DFT results

According to r2SCAN meta-GGA, Li$_3$Mn$_2$(P$_2$O$_7$)$_2$ (space group No. 1) has a largest atomic moment of 4.06 μB, a magnetisation of 0.39 T and a lead of parallel spins over the best other order of 2 meV per magnetic atom.
According to HSE06 hybrid DFT, Cu$_2$BeSnS$_4$ (copper beryllium tin sulfide) (space group No. 121) has a computed band gap of 1.29 eV.
According to r2SCAN with the gap of HSE06, with independent particles, GeSe$_2$ (space group No. 43) has a film's extinction coefficient k at 633 nm of 0.00 and a film's refractive index n at 633 nm of 2.76.
At the phonons alone in r2SCAN, at 300 K level, Ca2Cu2Ga (space group Immm) shows a mean free path of electrons at 300 K in r2SCAN, with any correction for spin-orbit coupling of 8.9 nm and a phonon-limited resistivity at 300 K in r2SCAN, with any correction for spin-orbit coupling of 19.28 μΩ cm.
At the r2SCAN meta-GGA level, YNiC (space group P42/mmc) shows a resistivity at 300 K of a square wire 8 nm wide in r2SCAN of 12.5 μΩ cm.
At the r2SCAN meta-GGA level, Ti$_5$Ge$_2$C$_3$ (space group No. 166) shows a net moment of 0.00 μB per atom.
At the r2SCAN+U level, In$_3$VO$_6$ (indium vanadium oxide) (space group No. 206) (temperature: 300, grain: 20) shows a share of the heat-carrying phonons' scattering that is by four-phonon collisions at 300 K by the Boltzmann equation in r2SCAN+U of 2.0 % and a free path beyond which half of the heat is carried at 300 K by the Boltzmann equation in r2SCAN+U of 6.1 nm.
As measured, Co2FeGe (Fm-3m) has a saturation moment per atom of 1.385 μB (full-Heusler). At the revTPSS level, Heusler Co$_2$FeGe shows a net moment of 1.44 μB per atom.